Calculated properties

nickel tin antimonide (Ni$_2$SnSb) (space group P$\bar{6}$m2), +1.5% (11$\bar{2}$0) biaxial strain
functional: DFT (r2SCAN)
lattice constant a: 3.966 Å
unit-cell parameter c: 5.142 Å
volumetric mass density: 8.615 g/cm³
average nearest-neighbour interatomic distance: 2.573 Å
minimum distance from Sb to its nearest neighbors: 2.599 Å
d$_{max}$ from Sb to its first coordination shell: 2.612 Å

TiBr$_2$Cl (space group Amm2), +1% (100) biaxial strain
functional: HSE06+D3
lattice constant a: 5.874 Å
lattice constant b: 11.56 Å
unit-cell parameter c: 6.823 Å
volumetric mass density: 3.487 g/cm³
average nearest-neighbour interatomic distance: 2.465 Å
minimum distance from Br to its nearest neighbors: 2.504 Å

Ca2BiSbO6 (space group R-3)
functional: hybrid DFT (HSE06)
lattice constant a: 5.868 Å
unit-cell parameter c: 14.17 Å
volumetric mass density: 5.975 g/cm³
average nearest-neighbour interatomic distance: 2.096 Å

C$_5$H$_5$Br$_2$N (space group Pca2$_1$), at 4.5 gigapascals
functional: r2SCAN+D3(BJ)
lattice constant a: 14.30 Å
lattice constant b: 3.799 Å
unit-cell parameter c: 10.34 Å
volumetric mass density: 2.827 g/cm³
average nearest-neighbour interatomic distance: 1.227 Å
minimum distance from N to its nearest neighbors: 1.059 Å
observed: C5H5Br2N (Pca21): a = 14.256, b = 4.606, c = 10.758 Å (293 K, diffraction, on the paper's own axes)

intermetallic V$_3$Au (space group Pm$\bar{3}$m)
functional: DFT (r2SCAN)
lattice constant a: 3.850 Å
volumetric mass density: 10.18 g/cm³
average nearest-neighbour interatomic distance: 2.723 Å
observed: a = 3.964 Å (diffraction)

BaCaNH (space group P6$_3$mc)
functional: hybrid DFT (HSE06)
lattice constant a: 4.295 Å
unit-cell parameter c: 9.683 Å
volumetric mass density: 4.132 g/cm³
average nearest-neighbour interatomic distance: 2.422 Å
minimum distance from Ba to its nearest neighbors: 2.488 Å

intermetallic Ti$_3$MnPd$_4$ (space group P4/mmm), -1.6% (001) biaxial strain
functional: DFT (r2SCAN)
lattice constant a: 3.058 Å
unit-cell parameter c: 12.55 Å
volumetric mass density: 8.832 g/cm³
average nearest-neighbour interatomic distance: 2.611 Å
minimum distance from Pd to its nearest neighbors: 2.620 Å
d$_{max}$ from Pd to its first coordination shell: 3.362 Å

Cd$_3$Zn$_2$S$_3$Te$_2$ (space group I$\bar{4}$m2)
functional: DFT (PBEsol)
lattice constant a: 4.182 Å
unit-cell parameter c: 29.64 Å
volumetric mass density: 5.250 g/cm³
average nearest-neighbour interatomic distance: 2.509 Å